DFT results

| crystal | symmetry | experimental value | functional | volume [Å³ per atom] |
|---|---|---|---|---|
| Au4Be3 | #139 | - | r2SCAN | 14 |
| RhAl6Si2 | #189 | - | r2SCAN | 16 |
| Sr2Cu4AgGe3 | #115 | - | r2SCAN | 19 |
| SrMg2Sn | #129 | - | r2SCAN | 30 |
| YZn11Ga | #12 | - | r2SCAN | 15 |
| (H3O)UVO6 | #14 | - | r2SCAN+rVV10 | 11 |
| Rb4Pa3PuS12 | #229 | - | r2SCAN+rVV10 | 28 |
| Y2Sc4C3Bi3 | #15 | - | r2SCAN | 20 |
| Rh3PdB2 | #12 | - | r2SCAN | 12 |
| SrFePdAs2 | #119 | - | r2SCAN | 20 |
| K2Sc2SnO6 | #12 | - | r2SCAN | 15 |
| Nb2RuPd | #123 | - | r2SCAN | 16 |
| MgCo | #227 | volume 15.57 Å³/atom (diffraction) | r2SCAN | 15 |
| C17H17N3O2 | #2 | - | r2SCAN+rVV10 | 9 |
| CsTlSO4 | #63 | - | r2SCAN | 20 |
| ordered Sr0.5Ca1.5Cu | #12 | - | r2SCAN | 32 |
| ScNbC2 | P63/mmc | - | r2SCAN | 12 |
| conichalcite CaCu(AsO4)(OH) | - | volume 10.99 Å³/atom (293 K, diffraction) | r2SCAN+U | 11 |
| Rb5LiO2Te | P4/mmm | - | r2SCAN+rVV10 | 32 |
| Au2SnF8 | #2 | - | r2SCAN+rVV10 | 14 |
| C12H22CdCl2N4S2 | P-1 | volume 10.82 Å³/atom (293 K, diffraction) | r2SCAN+rVV10 | 10 |
| La3In2 | P4/mbm | - | r2SCAN | 34 |
| Hf2MnCoIr2Al2 | #115 | - | r2SCAN | 15 |
| ZrCu8In3 | #160 | - | r2SCAN | 15 |